First-principles data

Q: What does r2SCAN give for La2PtCuP2 (P-6m2)?
A: The volume is 20.9 Å³/atom.

Q: What does optB88-vdW give for beta-MoB (Cmcm) (+1% biaxial strain in the (010) plane)?
A: The lowest optical phonon at the zone centre (negative if imaginary) is 183.9 cm⁻¹.

Q: What does r2SCAN+rVV10 give for KNa2Au3SbP (R3m, #160) (+1.6% (0001) biaxial strain)?
A: The energy relative to the unstrained cell is 2.236 meV/atom and the mean in-plane stress, positive in tension is 0.887 GPa.

Task: estimate the PBEsol result for RhSn (P63/mmc).
Answer: lowest optical phonon at the zone centre (negative if imaginary) 147.0 cm⁻¹

Task: estimate the PET-OMAD-S (machine-learned potential) result for Cd3ZnSe2Te2 (Amm2, #38).
Answer: lowest optical phonon at the zone centre (negative if imaginary) 29.19 cm⁻¹

Task: estimate the MS0 result for TaMn4Rh (F-43m).
Answer: calculated band gap 0.00 eV

Task: estimate the r2SCAN result for Hf2TiMoN4 (P2/m, #10).
Answer: density of states within about 0.2 eV of the Fermi level 0.289 states/eV per atom

Task: estimate the HSE06 result for Cd2HgS2Te (Imm2, #44).
Answer: longest distance from Hg to its first shell of neighbours 2.793 Å

Task: estimate the vdW-DF result for SrCa2LaRh (P4/mmm).
Answer: density of states within about 0.2 eV of the Fermi level 0.761 states/eV per atom

Task: estimate the r2SCAN result for RbMgCl3 (Pm-3m) (+1% biaxial strain in the (110) plane).
Answer: calculated smallest direct gap 5.456 eV

Task: estimate the r2SCAN result for Na2CaHfTe4 (P2/m) (-2.4% biaxial strain in the (001) plane, other dimensions held) (remark: without LO-TO splitting).
Answer: highest zone-center phonon frequency 222 cm-1

Task: estimate the r2SCAN result for Sr2PbSnO6 (P2_1/c, #14) (at a pressure of 4 GPa).
Answer: volume 13.6 Å³/atom

Task: estimate the PBEsol result for K2LuGaO4 (P2/m, #10) (remark: doubtful).
Answer: hole mass (harmonic mean over directions) 1.458 m_e

Q: What does LDA give for LaPdNiZn (R3m, #160)?
A: The density of states within about 0.2 eV of the Fermi level is 0.470 states/eV per atom and the mean Fermi velocity is 4.526 10⁵ m/s.

Task: estimate the LDA+SOC result for Fe2Pt2Al (C2/m).
Answer: net magnetic moment 1.03 μB/atom

Q: What does r2SCAN give for Ag7Cu (Fm-3m, #225) (using the Pt7Cu cell parameters)?
A: The mean distance to the nearest neighbour is 2.760 Å and the mean distance from the Ag site to its 12 nearest neighbours is 2.760 Å.

Q: What does r2SCAN+rVV10 give for Tl3InF4 (I4mm, #107)?
A: The volume is 19.9 Å³/atom.

Task: estimate the HSE06 result for PbMnF6 (R-3, #148).
Answer: hole mass (harmonic mean over directions) 0.868 m_e and largest spin moment on one atom 2.672 μB

Task: estimate the EAM (force field) result for Zr2TiAu (P4/mmm, #123) (-0.8% (100) biaxial strain).
Answer: volume 20.8 Å³/atom

Task: estimate the PBEsol result for diamond (C).
Answer: mean lattice thermal conductivity at 300 K 2356 W/(m K) and mean lattice thermal conductivity at 300 K with a single isotope of each element 3244 W/(m K)
Experiment gives it a thermal conductivity of 2200 W/(m K) (300 K).

Task: estimate the AK13 result for In4AlP5 (I-4).
Answer: calculated smallest direct gap 2.216 eV
In experiments on Al0.2In0.8P (P63mc), the band gap is 1.8 eV (nanostructure, 300 K, broad cathodoluminescence peak assigned to the shell).

Q: What does PBEsol give for Ba2CdS3 (Immm, #71)?
A: The volume is 27.5 Å³/atom.
Experimentally, Ba2CdS3 (Pnma) has a volume of 27.77 Å³/atom (diffraction).

Task: estimate the SevenNet-0 (machine-learned potential) result for LaNi3Zn2 (P6/mmm, #191).
Answer: formation energy -0.37 eV/atom

Task: estimate the HSE06 result for ordered Hg0.5Zn0.5Se (Cm, #8) (at a pressure of 4 GPa).
Answer: calculated smallest direct gap 1.059 eV